First-principles data

According to r2SCAN, orthorhombic Zr3Zn2Si3 (zirconium zinc silicide) (space group Pmma, No. 51) has a shear modulus of 70 GPa and a Young's modulus of 177 GPa.
At the r2SCAN+rVV10 level, SrIn2S4 (space group Fddd) shows a density of 4.11 g/cm³ and a cohesive energy of 4.09 eV/atom.
At the r2SCAN level, trigonal Ta5Au4C3 (tantalum gold carbide) (space group P-3m1, No. 164) shows a bulk modulus of 211 GPa.
At the r2SCAN+U level, monoclinic Mg3Ge3V2O12 (space group C2/m, No. 12) shows a density of 4.66 g/cm³ and an energy above competing phases of 20 meV/atom.
According to r2SCAN, orthorhombic K2(NO2)(NO3) (space group Pmc2_1, No. 26) has a bulk modulus of 19 GPa.
According to r2SCAN+rVV10, triclinic CsSe4S5 (space group P-1, No. 2) has a volume of 29.8 Å³ per atom.
According to r2SCAN, cubic Ra2InTaO6 (radium indium tantalum oxide) (space group Fm-3m, No. 225) has a shear modulus of 86 GPa and a Young's modulus of 217 GPa.
According to HSE06, Al2Te3 (space group Cc) has a calculated band gap of 2.09 eV. Experimentally, Al2Te3 (phase not stated) has a band gap of 2.5 eV.
According to HSEsol, tetragonal Mg4Cd4Zn7GeSe16 (space group I-4, No. 82) has a calculated band gap of 0.89 eV.
According to r2SCAN, the (001) surface of alpha-magnesium pyrophosphate (remark: perhaps lowered by a distortion) has a surface energy of 0.96 J/m².
At the r2SCAN+U level, cubic Ni16CoSi7O32 (space group P-43m, No. 215) shows a formation energy of -1.93 eV per atom.
According to HSE06, rhombohedral RbYS2 (rubidium yttrium sulfide) (space group R-3m, No. 166) has a calculated band gap of 3.30 eV. When RbYS2 (R-3m) is measured, the band gap is 4.04 eV (doped, band edge in photoluminescence excitation).
According to r2SCAN, tetragonal TiFeCo2Sb2 (titanium iron cobalt antimonide) (space group P-4m2, No. 115) has a volume of 16.5 Å³ per atom.
According to rev-vdW-DF2, tetragonal TaMoSe (tantalum molybdenum selenide) (space group P4/nmm, No. 129) has a volume of 18.4 Å³ per atom.
At the r2SCAN level, cubic Ta-Fe-Sn compound TaFeSn (space group F-43m, No. 216) shows a bulk modulus of 149 GPa.
According to r2SCAN, the (20-21) surface of hexagonal Th-Ga compound ThGa3 (space group P6_3/mmc, No. 194) has a work function of 3.96 eV.
At the r2SCAN+U level, monoclinic FeGaV2O8 (iron gallium vanadium oxide) (space group C2/m, No. 12) shows a bulk modulus of 106 GPa.
At the r2SCAN+rVV10 level, the (111) surface of monoclinic Co2ZnGa4Ge (cobalt zinc gallium germanide) (space group P2, No. 3) (no spin) shows a surface energy of 1.23 J/m².
According to r2SCAN+rVV10, triclinic HgF2·H2O (space group P-1, No. 2) has a volume of 10.2 Å³ per atom.
According to HSE06, orthorhombic K2SnCl4·H2O (space group Pnma, No. 62) has a calculated band gap of 4.57 eV.
At the HSE06 level, calcite-type magnesium carbonate shows a formation energy of -2.12 eV per atom. When it is measured, the formation enthalpy is -1095.8 kJ/mol, or -2.2714 eV/atom (magnesite, 298.15 K).
At the r2SCAN level, triclinic Sc2ZrMoN4 (scandium zirconium molybdenum nitride) (space group P-1, No. 2) shows a volume of 11.2 Å³ per atom.
At the a learned potential, quasi-harmonic to first order, on a structure that the potential relaxed and DFT didn't level, monoclinic PbO2 (lead dioxide) (space group P2/m, No. 10) shows a mean linear thermal expansion at 300 K by a learned potential of 5.3 10⁻⁶/K, a mean linear thermal expansion from 300 to 1000 K by a learned potential of 6.7 10⁻⁶/K, a mean Grüneisen parameter at 300 K by a learned potential of 0.28 and a thermal pressure coefficient at 300 K by a learned potential of 0.61 MPa/K. When PbO2 (P42/mnm) is measured, the linear thermal expansion coefficient is 7.9 10⁻⁶/K (298 to 366 K).
At the r2SCAN level, the (110) surface of Ir2CuB (space group Cmcm) shows a surface energy of 2.22 J/m².